Calculated properties

## Sr₂HfSiO₆(110) surface (space group Fm-3m, no. 225), 8.2 Å thick film
r²SCAN results
mean distance to the nearest neighbour: 1.953 Å
distance between the film's outermost nuclei: 7.952 Å
shortest distance between two atoms: 1.629 Å

## hexagonal-diamond Ge (space group P63/mmc), (11-20) surface, 4.1 Å film, hydrogen-capped
PBEsol results
ionization potential: 5.38 eV

## HfNbSnS₆ (space group P3m1, no. 156), Ta replacing Hf, 1 in every 4 substituted
MACE-MPA-0 (machine-learned potential) results
remark: doubtful: it includes the strain energy of another functional's geometry
substitution energy: 1.76 eV

## TaNb₂N₃ (space group P-6m2, no. 187), Ti replacing Nb, 1 in every 8 substituted
PBE results
remark: doubtful: the average over energy may be far from the value at the Fermi level itself, and can even change the other way
density of states within about 0.4 eV of the Fermi level: 0.208 states/eV per atom

## ordered Ta₁.₅Nb₀.₅O₅ (space group Pm, no. 6), neutral O-site vacancy (site 8 of 10), 28-atom supercell, referenced to the pure elements
r2SCAN+rVV10 results
remark: doubtful: it includes the strain energy of another functional's geometry
defect formation energy: 6.41 eV

## baddeleyite (ZrO₂), (010) slab, 5.2 Å thick film
r²SCAN results
ionization potential: 3.97 eV

## ordered W₀.₅Mo₀.₅N (space group P3m1, no. 156), neutral N-site vacancy (site 4 of 4), 32-atom supercell, referenced to the pure elements
PET-OMat-S (machine-learned potential) results
defect formation energy: 1.38 eV

## alpha-GeTe(11-20) surface (space group R3m, no. 160), 6.3 Å thick film
HSE06 results
electron affinity: 4.22 eV
lab value: GeTe (R3m): electron affinity 4.2 eV (2e+20 carriers per cm³, from Al-Al2O3-GeTe junction, tunnelling)

## rock-salt YSb
PBEsol results
volume: 28.6 Å³ per atom
lab value: volume 29.28 Å³/atom (diffraction)

## NaAu₂ (space group Fd-3m, no. 227), Ag replacing Au, 1 in every 16 substituted
PBE results
density of states within about 0.4 eV of the Fermi level: 0.259 states/eV per atom

## WGeSi, thin film exposing the (010) face, ~8 Å slab cut parallel to {001} of the tetragonal parent structure, with C occupying the outermost Ge sites
LDA results
density of states within about 0.2 eV of the Fermi level: 0.700 states/eV per atom

## rhombohedral perovskite LaAlO₃
WC results
remark: doubtful: it includes the strain energy of another functional's geometry
energy of formation: -3.40 eV per atom
lab value: formation enthalpy -1801.6 kJ/mol, or -3.7345 eV/atom (perovskite, 298 K)

## NaPd₃O₄ (space group Pm-3n, no. 223), neutral Pd-site vacancy, 32-atom supercell, referenced to the pure elements
PBE results
defect formation energy: 2.59 eV

## CoPtSi₂ (space group Pmc2₁, no. 26)
PBE results
energy of formation: -0.63 eV per atom

## Zn₂PBr (space group R3m, no. 160)
PET-OMat-S+D3(BJ) (machine-learned potential) results
shear modulus (Hill average): 13.99 GPa
Young's modulus (Hill average): 37.10 GPa
elastic constant C11: 95.29 GPa
elastic constant C12: 43.87 GPa
elastic constant C13: 10.43 GPa
elastic constant C33: 41.82 GPa

## ordered Ga₀.₂₅Al₀.₇₅N (space group P3m1, no. 156), neutral Al-site vacancy (site 1 of 3), 32 atoms per supercell
LDA results
remark: doubtful: the moment doesn't fit the electron count, so bands are partly filled on this k-mesh
calculated widest gap near the Fermi level: 3.070 eV
calculated gap between filled and empty levels: 0.000 eV
lab value: Ga0.25Al0.75N (alloy, wurtzite, P63mc): band gap 5.25 eV (film, 300 K, deep-UV photoluminescence)